With RS-DDH, we obtain for beta-BeO a calculated Eg of 10.58 eV. Measurements on BeO (P63mc) find a band gap of 10.6 eV.

Calculations on PtNi5 in P-6m2 with GGA-PBEsol yield a lowest optical phonon frequency at Γ (imaginary shown as negative) of 53.16 cm^-1.

Calculations on SnBa3S4 in Pmm2, #25 with HSE yield a calculated direct band gap of 1.415 eV, an arithmetic mean of the Voigt and Reuss shear moduli of 19.02 GPa, a Young's modulus (Voigt–Reuss–Hill average) of 49.35 GPa, a Poisson's ratio (Voigt–Reuss–Hill average) of 0.297, a polycrystalline longitudinal elastic wave velocity vl of 3.883 km s⁻¹ and a transverse wave speed cT in a polycrystalline solid of 2.086 km s⁻¹.

Calculations on ordered Hg0.75Zn0.25S0.5Te0.5 in Pmm2, #25 ((001) plane strained biaxially by +2.4%) with BEEF-vdW (remark: doubtful: the result may have an error that comes from the set-up or the analysis; without LO-TO splitting) yield a maximum zone-center phonon frequency (no LO-TO splitting) of 221 cm^-1.

Calculations on GaMg2AuO4 in I-42m, #121 with r²SCAN yield a V/N of 12.7 A^3/atom.

Calculations on Ag2PbBr4 in C2/m with GGA-PBEsol yield a V/N of 30.2 A^3/atom.

With r2SCAN+SOC, we obtain for Cu6PtIr in P4/mmm, #123 an enthalpy of formation of -0.01 eV/atom.

With WC, we obtain for Ba2Au in P-3m1 an ab-plane ρ × λ of 26.45 10⁻¹⁶ Ω m² and a product of resistivity and electron mean free path along the c direction of 21.48 10⁻¹⁶ Ω m².

Calculations on Ga5N2As3 in R3m, #160 with r²SCAN yield a lowest optical phonon frequency at Γ (imaginary shown as negative) of 48.81 cm^-1.

With GGA-PBEsol, we obtain for spinel CdAl2O4 in Fd-3m (+1.5% shear strain between [110] and [001]) (remark: without LO-TO splitting) a maximum zone-center phonon frequency (no LO-TO splitting) of 760 cm^-1.

With r²SCAN, we obtain for ordered Ti0.5Zr0.5SnAs in P4mm, #99 an electronic density of states near the Fermi level (within about 0.2 eV) of 0.454 states/eV per atom.

Calculations on KYNa2I5Br in P1, #1 with r2SCAN+D3(BJ)-ATM yield an enthalpy of formation of -1.85 eV/atom.

Calculations on ordered Sn0.25Ge0.125Si0.625 in P3m1, #156 with TPSS yield an enthalpy of formation of 0.16 eV/atom.

Calculations on ordered Hf0.5Ti0.5Au in P4mm, #99 with mBEEF yield an electronic density of states near the Fermi level (within about 0.2 eV) of 0.490 states/eV per atom and a Fermi velocity averaged over the Fermi surface of 4.595 10⁵ m/s.

With r2SCAN+D4, we obtain for HgSbAs in P3m1 an electronic density of states near the Fermi level (within about 0.2 eV) of 0.274 states/eV per atom and a Fermi velocity averaged over the Fermi surface of 8.523 10⁵ m/s.

With r²SCAN, we obtain for α-SnS (at 3 GPa) a unit-cell parameter a of 11.01 angstrom, a lattice constant b of 3.938 angstrom, a lattice parameter c of 4.305 angstrom, a ρ of 5.367 g/cm3, a mean distance to the closest neighbouring atom of 2.621 angstrom and a shortest Sn–neighbor distance in the first coordination shell of 2.621 angstrom. In the lab, SnS (Pnma) shows a = 11.32, b = 4.05, c = 4.242 Å (diffraction, on the paper's own axes). In the lab, SnS (herzenbergite, GeS type, Pnma) at ambient pressure shows a density of 5.197 g/cm³ (298 K, X-ray diffraction).

Calculations on AuPtRhMg in Pmmm, #47 with GGA-PBEsol yield a transverse wave speed cT in a polycrystalline solid of 2.188 km s⁻¹ and a Debye temperature from elastic constants of 295.0 K.

With LDA, we obtain for RbClF2 in R-3m, #166 (remark: doubtful: it includes the strain energy of another functional's geometry) an enthalpy of formation of -1.88 eV/atom.

With r2SCAN+rVV10, we obtain for Ga4SbAs3 in P-43m a calculated direct band gap of 0.389 eV. When GaAs0.75Sb0.25 (alloy, F-43m) is measured, the band gap is 1.08 eV (film, 300 K, photoemission).

With PET-OMAD-S (machine-learned potential), we obtain for TlLuS2 in R-3m, #166 a C44 of 28.26 GPa, a Poisson's ratio (Voigt–Reuss–Hill average) of 0.337, a polycrystalline longitudinal elastic wave velocity vl of 3.102 km s⁻¹, a transverse wave speed cT in a polycrystalline solid of 1.538 km s⁻¹ and a Debye temperature from elastic constants of 178.6 K.

Calculations on AlAsSe3 in C2/m, #12 with rVV10 yield an arithmetic mean of the Voigt and Reuss shear moduli of 9.45 GPa, a Young's modulus (Voigt–Reuss–Hill average) of 25.04 GPa and a Poisson's ratio (Voigt–Reuss–Hill average) of 0.325.

Calculations on PtZr6Si2 in P-62m, #189 with r²SCAN yield an electronic density of states near the Fermi level (within about 0.2 eV) of 0.937 states/eV per atom.

Calculations on Ni2B in I4/mcm, #140 (uniaxially strained by +2.4% along [001], zero transverse strain) with HISS (remark: without LO-TO splitting) yield a maximum zone-center phonon frequency (no LO-TO splitting) of 443 cm^-1.

Calculations on Al3Nb4 in P6/mmm, #191 with r²SCAN yield an intrinsic resistivity at 300 K of 49.9 μΩ cm.